Calculated properties

Q: What does PBE give for LaFeSi (space group I4_1md)?
A: The calculated density is 5.932 g/cm^3, the average nearest-neighbour interatomic distance is 2.626 Å, the a-axis length is 4.209 Å, the unit-cell edge length c is 14.09 Å and the average Fe-site bond length (3 nearest neighbors) is 2.389 Å.

Q: What does SevenNet-0 (machine-learned potential) give for YAgOSe (space group I4_1md)?
A: The mean atomic volume is 19.5 Å3/atom.

Task: estimate the PBEsol result for La4O4SSe (space group P2/m) (under biaxial strain of +3.6% in the (001) plane, other dimensions fixed).
Answer: m_h* (harmonic average over directions) 1.081 m_e, E_strained − E_unstrained 33.68 meV per atom and mean in-plane stress (negative in compression) 7.187 GPa

Task: estimate the optB88-vdW result for HfCl4 (space group P2/c) (-3% uniaxial strain along [001]) (remark: doubtful).
Answer: average electron effective mass 2.63 m_e

In experiments on TaNi3 (Pmmn), the volume is 12.22 Å³/atom (diffraction).
Task: estimate the PBEsol result for D0a TaNi3.
Answer: mean atomic volume 11.9 Å3/atom

Q: What does PBE give for ZnVO2S (space group P4/mmm)?
A: The calculated density is 4.370 g/cm^3, the average nearest-neighbour interatomic distance is 2.125 Å, the a-axis length is 3.647 Å, the unit-cell edge length c is 5.153 Å and the average Zn-site bond length (4 nearest neighbors) is 2.579 Å.

When GdBi2O4I (P4/mmm) is measured, a = 3.926, c = 9.578 Å (diffraction).
Q: What does PBEsol give for GdBi2O4I (space group P4/mmm)?
A: The a-axis length is 3.918 Å, the unit-cell edge length c is 9.509 Å, the calculated density is 8.717 g/cm^3, the average nearest-neighbour interatomic distance is 2.430 Å, the d_min(Gd–first shell) is 2.403 Å and the maximum first-shell bond length around gadolinium is 2.403 Å.

Q: What does HSE06@PBE give for a two-dimensional structure of ordered In0.5Ga0.5S (lattice fixed to that of InGaSe2) (remark: doubtful)?
A: The electron affinity χ is 4.55 eV.